DFT results

VMg3N2Se2 [Cmcm]
functional: r2SCAN+rVV10
formation energy from the elements: -1.27 eV/atom

Al5N6 [Imm2]
functional: r²SCAN
formation energy from the elements: -1.29 eV/atom

VLa6N [P4/nmm]
functional: the learned potential PET-OMATPES, at its own relaxed structure and not DFT's
equilibrium volume predicted by a machine-learned interatomic potential: 30.01 Å^3/atom
formation energy from a machine learning potential at its own optimized geometries: -0.339 eV/atom
energy relative to competing phases from a machine-learning potential at its own optimized geometries: 57 meV/atom

Tc2W2H3(010) surface [Pbam]
functional: r²SCAN
γ_surf: 2.14 J m-2

Rb4Ba6Ni5Ir5O30 [R-3m]
functional: r²SCAN
formation energy from the elements: -1.62 eV/atom

CrMn2O6(110) surface [P42/mnm]
functional: r²SCAN
γ_surf: 1.08 J m-2

ZnBe2Se3 [P61]
functional: r2SCAN+rVV10
mass per unit volume: 4.73 g/cm^3
E_compound − E_competing phases: 20 meV/atom
cohesive energy Ec: 3.81 eV/atom

aluminium oxyhydroxide (AlO(OH)) [Pmn21]
functional: r2SCAN+rVV10
shear elastic modulus: 152 GPa
Young's modulus: 355 GPa
measured: shear modulus 145.2 GPa (single crystal, Brillouin scattering)

RuNb2O5 [Cm]
functional: r²SCAN
net magnetic moment μ: 0.00 μB/atom

Co3NiPt5 [I4mm]
functional: r²SCAN
net magnetic moment μ: 1.00 μB/atom

Ni3SnO5 [P21/m]
functional: r2SCAN+U+rVV10
formation energy from the elements: -1.44 eV/atom

Fe3Si4B [I4/mcm]
functional: r²SCAN
mass per unit volume: 5.28 g/cm^3
E_compound − E_competing phases: 384 meV/atom
cohesive energy Ec: 4.75 eV/atom
DOS at EF: 0.26 per eV per atom

scandium sesquisulfide (Sc2S3) [Fddd]
functional: r²SCAN
mass per unit volume: 2.89 g/cm^3
E_compound − E_competing phases: -126 meV/atom
cohesive energy Ec: 5.58 eV/atom
measured: density 2.91 g/cm³, cohesive energy 5.71 eV per atom (heats of formation)

Cu3ZnFe8O16 [P1]
functional: r2SCAN+U
shear elastic modulus: 58 GPa
Young's modulus: 157 GPa

Y2SrF8 [C2/m]
functional: r2SCAN+rVV10
net magnetic moment μ: 0.00 μB/atom

Al2FeMn [I-4m2]
functional: r²SCAN
bulk modulus B: 126 GPa